Simulation summary

Compound; Space group; Case; Method; Remark; Result; experiment
Ni4AlAs3; P-6m2; -1.5% uniaxial strain along [0001], other dimensions held; PBEsol; -; "N(E) within ~0.2 eV of E_F 0.530 states/eV per atom; strain energy 2.423 meV atom⁻¹; uniaxial normal stress (compression negative) -3.805 GPa"; -
CaHfCo₅Ni₅; Cmm2; -; LDA; -; "unit cell dimension a 4.715 Å; lattice constant b 8.109 Å; lattice parameter c 7.662 Å; D_calc 9.145 g/cc; mean NN distance 2.376 Å; min. Hf–1NN distance 2.547 Å"; -
MnFeNi; I4mm; -; PBE; not the ground state; "unit cell dimension a 2.444 Å; lattice parameter c 11.14 Å; D_calc 8.462 g/cc; mean NN distance 2.444 Å; min. Ni–1NN distance 2.444 Å; largest Ni–ligand distance in the first coordination shell 2.535 Å"; -
MnSi₂; Fm3̄m; -; PBE; without LO-TO splitting; highest Γ-point phonon frequency 324 1/cm; -
CsCl-type LaZn; -; -; MS2; doubtful: it includes the strain energy of another functional's geometry; heat of formation -0.3 eV per atom; formation enthalpy -59.99 kJ/mol (powder, 298 K, solution calorimetry in liquid tin)
SnGeC14; Imm2; -; PET-MAD-S 1.6 (machine-learned potential); -; lowest zone-center optical phonon frequency (negative if imaginary) 196.2 1/cm; -
PbZrO₃; Cmcm; -; HSE06@PBE; -; theoretical E_g 3.1 eV; -
CdZn₃Se₂Te₂; P4̄m2; -; Stillinger-Weber (force field); -; "arithmetic mean of the Voigt and Reuss shear moduli 25.41 GPa; Young's modulus (Voigt–Reuss–Hill average) 66.99 GPa; second-order elastic constant C11 98.40 GPa; second-order elastic constant C12 39.21 GPa; second-order elastic constant C13 47.82 GPa; second-order elastic constant C33 85.75 GPa"; -
MgCdZnS₃; P3m1; -; PBEsol; -; theoretical E_g 1.5 eV; -
ZrMo₂O₈; P3̄m1; +1.5% equibiaxial strain in (0001); PET-OMat-S+D3(BJ) (machine-learned potential); -; mean atomic volume 16 Å³ per atom; unstrained ZrMo2O8 (C2/c): volume 13.00 Å³/atom (diffraction)
Bi2Sb2S3Se3; R3m; +1.5% uniaxial strain along [1-100]; PBE+D3(BJ); doubtful: the gap is so narrow that the bands may be inverted; average electron effective mass 0.19 m_0; -
FeTe; -; sheet, in the unit cell of FeSe; WC; -; largest atomic spin magnetic moment 1.890 μB; -
MgZnO2; P3m1; -2% biaxial strain in the (0001) plane; rigid-ion Morse (force field); -; mean atomic volume 12 Å³ per atom; -
Ba₄Zr₃SnO₁₂; P4/mmm; (001)-plane biaxial strain: +2%, cell clamped out of plane; r2SCAN; -; "strain energy 13.64 meV atom⁻¹; direction-averaged in-plane stress σ_ip (positive for tension) 7.040 GPa"; -
CaBi₂; Cmcm; -; PET-OMat-S (machine-learned potential); -; heat of formation -0.5 eV per atom; -
SnGeSi₅C₅; Cm; -; r2SCAN; -; "min. Si–1NN distance 1.744 Å; largest Si–ligand distance in the first coordination shell 1.945 Å"; -